rev-vdW-DF2 gives AsSbSr₃ (Pmmn) a cell volume per atom of 35.9 Å3/atom. PET-OMat-S (machine-learned potential) predicts that AsBiLu₂O₈ (C2) (ε_biax = -1.2% in the (001) plane) has a cell volume per atom of 12.2 Å3/atom. TM predicts that CdCN2 (R-3m) (+0.8% biaxial strain in the (11-20) plane) has a cell volume per atom of 13.3 Å3/atom. As measured, unstrained CdCN2 (R-3m) has a volume of 13.10 Å³/atom (diffraction). r2SCAN gives ordered Sn₁.₅Ge₀.₅C (Cm) a cell volume per atom of 19.6 Å3/atom.